Computed values

* Cs2NpO4(O2) (Immm, #71): r2SCAN atomic volume 21.6 A^3/atom
* HgMnAl4Se8 (P-4): r2SCAN+rVV10 atomic volume 25.1 A^3/atom
* MgS2O6·6H2O (P-1, #2): r2SCAN+rVV10 atomic volume 10.3 A^3/atom
* SiO2 (P2_12_12_1, #19): r2SCAN atomic volume 15.0 A^3/atom [measured: SiO2 (P3221): volume 12.57 Å³/atom (diffraction)]